DFT results

Q: What does PBE0 give for MnBiS2Br (C2/m) (remark: not the ground state)?
A: The theoretical max. energy gap near E_F is 2.852 eV, the theoretical occupied-unoccupied gap is 2.852 eV and the maximum local spin moment is 4.549 μ_B.

Q: What does PBEsol give for neutral Ba on the Ti site (Ba_Ti) in cubic Ba2O6TiZr (Fm-3m, no. 225) (periodic cell with 40 atoms)?
A: The theoretical max. energy gap near E_F is 2.312 eV and the theoretical occupied-unoccupied gap is 2.312 eV.
In the lab, undoped Ba2O6TiZr (alloy, Pm-3m) shows a band gap of 3.3 eV (diffuse reflectance).

Q: What does r2SCAN50 give for neutral Rh on the Na site (Rh_Na) in rhombohedral NaRhSe2 (R-3m, no. 166) (periodic cell with 28 atoms)?
A: The theoretical max. energy gap near E_F is 3.682 eV, the theoretical occupied-unoccupied gap is 3.682 eV, the net μ_spin per cell is 2 μ_B and the maximum local spin moment is 1.711 μ_B.

Q: What does TASK give for a neutral Te-site vacancy (V_Te) in tetragonal BeGeK2Te4 (I-4, no. 82) (periodic cell with 32 atoms)?
A: The theoretical max. energy gap near E_F is 1.532 eV and the theoretical occupied-unoccupied gap is 1.532 eV.